{"compound": "MoPtTe4", "space_group": "P2/m", "system": "under 1 GPa", "method": "optB88-vdW", "volume per atom [A^3/atom]": 27.1}
{"compound": "Al5GaAs6", "space_group": "P3m1", "method": "HSE06@PBE", "calculated minimum direct band gap [eV]": 2.087}
{"compound": "PtNiF6", "space_group": "R-3", "system": "ε_biax = +1.5% in the (0001) plane, all other strains zero", "method": "LDA", "average nearest-neighbour interatomic distance [Å]": 1.933, "shortest Ni–neighbor distance in the first coordination shell [Å]": 1.931, "maximum first-shell bond length around nickel [Å]": 1.931}
{"compound": "IrRuGeSi", "space_group": "P4mm", "system": "biaxial ε_∥ = -0.5%, (001) plane", "method": "LDA", "density of states within about 0.2 eV of the Fermi energy [states/eV per atom]": 0.445, "⟨v_F⟩ [10⁵ m/s]": 5.308}
{"compound": "ZnBa2N2", "space_group": "I4/mmm", "system": "biaxial ε_∥ = -1%, (100) plane", "method": "PBE0@PBE", "calculated band gap E_g [eV]": 1.80}
{"compound": "ordered NiGe0.25Si0.75", "space_group": "Pm", "system": "biaxial ε_∥ = +0.8%, (001) plane", "method": "MACE-MPA-0 (machine-learned potential)", "energy difference ΔE with respect to the unstrained lattice [meV atom⁻¹]": 1.120, "mean in-plane normal stress in the tension-positive convention [GPa]": 1.778}
{"compound": "cubic RuO4", "method": "rev-vdW-DF2", "volume per atom [A^3/atom]": 15.3}
{"compound": "O3-NaRhO2", "space_group": "R-3m", "system": "+0.75% biaxial strain in the (0001) plane", "method": "PBEsol", "frequency of the lowest Γ-point optical mode (negative values denote imaginary frequencies) [cm⁻¹]": 172.5, "mean clamped-ion dielectric constant": 6.877, "isotropically averaged refractive index n(λ → ∞)": 2.622}
{"compound": "CoFeMn2P2", "space_group": "Pmc2_1", "method": "PBE", "E_form [eV atom⁻¹]": -0.60}
{"compound": "NbTiSr2O6", "space_group": "P4/mmm", "system": "biaxial ε_∥ = +1.5%, (001) plane", "method": "PBEsol", "density of states within about 0.2 eV of the Fermi energy [states/eV per atom]": 0.202, "energy difference ΔE with respect to the unstrained lattice [meV atom⁻¹]": 6.547, "mean in-plane normal stress in the tension-positive convention [GPa]": 5.686}
{"compound": "ordered Cd0.25Hg0.25Zn0.5S", "space_group": "P3m1", "system": "biaxial ε_∥ = +2.4%, (0001) plane", "method": "SevenNet-0 (machine-learned potential)", "energy difference ΔE with respect to the unstrained lattice [meV atom⁻¹]": 7.936, "mean in-plane normal stress in the tension-positive convention [GPa]": 2.204}
{"compound": "InBNAs", "space_group": "P3m1", "system": "under 0.5 GPa", "method": "LDA", "calculated band gap E_g [eV]": 0.00}
{"compound": "PdNi6In5", "space_group": "Imm2", "method": "PBEsol", "density of states within about 0.4 eV of the Fermi energy [states/eV per atom]": 0.598}
{"compound": "Ni2CoSi6", "space_group": "Immm", "system": "uniaxially strained by +3% along [100], zero transverse strain", "method": "MACE-MPA-0 (machine-learned potential)", "energy difference ΔE with respect to the unstrained lattice [meV atom⁻¹]": 9.292, "uniaxial stress (+ tensile, − compressive) [GPa]": 7.124}
{"compound": "AlTlSSe", "space_group": "R3m", "method": "SevenNet-l3i5 (machine-learned potential)", "frequency of the lowest Γ-point optical mode (negative values denote imaginary frequencies) [cm⁻¹]": 32.71}
{"compound": "Sn2OH2", "space_group": "C2/m", "method": "HSE06@PBE", "calculated band gap E_g [eV]": 0.78}
{"compound": "antiperovskite CdCNi3", "space_group": "Pm-3m", "method": "PBEsol", "remark": "without LO-TO splitting", "ω_max(Γ) [cm⁻¹]": 553}
{"compound": "μ-Ni6Nb7", "system": "biaxial ε_∥ = +1%, (0001) plane", "method": "PBE", "density of states within about 0.4 eV of the Fermi energy [states/eV per atom]": 1.081, "energy difference ΔE with respect to the unstrained lattice [meV atom⁻¹]": 3.097, "mean in-plane normal stress in the tension-positive convention [GPa]": 3.490}
{"compound": "NbAgO3", "space_group": "R3c", "method": "LDA+U", "conduction-band effective mass [mₑ]": 1.01}
{"compound": "RuPdPtCo", "space_group": "Pmmm", "method": "PBE", "D_calc [g/cm³]": 13.58, "average nearest-neighbour interatomic distance [Å]": 2.689, "cell parameter a [Å]": 3.796, "cell length b [Å]": 3.808, "unit-cell parameter c [Å]": 3.904, "mean bond length between the Ru site and its 12 nearest neighbours [Å]": 2.713}
{"compound": "SnPbS2", "space_group": "Pmc2_1", "method": "rev-vdW-DF2", "cell parameter a [Å]": 4.108, "cell length b [Å]": 4.278, "unit-cell parameter c [Å]": 11.53, "D_calc [g/cm³]": 6.394, "average nearest-neighbour interatomic distance [Å]": 2.672, "experiment": "SnPbS2 (teallite, Pnma): density 6.4 g/cm³"}
{"compound": "stannite SnHgCu2Se4", "space_group": "I-42m", "system": "uniaxially strained by +1.5% along [001]", "method": "PBEsol", "energy difference ΔE with respect to the unstrained lattice [meV atom⁻¹]": 0.518}
{"compound": "BiCd4YO4", "space_group": "P4/mmm", "method": "PBE", "remark": "without LO-TO splitting", "ω_max(Γ) [cm⁻¹]": 445}
{"compound": "Zn2EuCSe", "space_group": "P3m1", "system": "biaxial ε_∥ = -3%, (0001) plane", "method": "PBE", "net magnetic moment μ [μB per atom]": 1.40}
{"compound": "In3Au2Sb", "space_group": "R3m", "system": "biaxial ε_∥ = -0.75%, (0001) plane", "method": "PBEsol", "remark": "doubtful", "energy difference ΔE with respect to the unstrained lattice [meV atom⁻¹]": 0.628}
{"compound": "Sn3Sb", "space_group": "Pmmm", "method": "PET-OMat-S (machine-learned potential)", "remark": "doubtful", "B_0 [GPa]": 40}
{"compound": "Pb2SnTiO6", "space_group": "Fm-3m", "system": "-1.5% biaxial strain in the (001) plane", "method": "PBEsol+U", "volume per atom [A^3/atom]": 12.6}
{"compound": "HgTe", "space_group": "P63mc", "method": "PET-MAD-S 1.6 (machine-learned potential)", "volume per atom [A^3/atom]": 35.6, "experiment": "HgTe (F-43m): volume 34.01 Å³/atom (diffraction)"}
{"compound": "Al2GaAsSb2", "space_group": "P3m1", "system": "ε_biax = -2.25% in the (0001) plane, all other strains zero", "method": "SevenNet-0 (machine-learned potential)", "remark": "without LO-TO splitting", "ω_max(Γ) [cm⁻¹]": 333}
{"compound": "AgK5S3", "space_group": "P-62m", "method": "PBEsol", "remark": "doubtful", "harmonic mean of the directional hole effective masses [mₑ]": 4.045}
{"compound": "CuGaInO4", "space_group": "R3m", "method": "PBE", "volume per atom [A^3/atom]": 12.1}
{"compound": "ordered Sn1.5Ge0.5C", "space_group": "P6_3mc", "method": "PET-OMat-S (machine-learned potential)", "remark": "without LO-TO splitting", "ω_max(Γ) [cm⁻¹]": 532}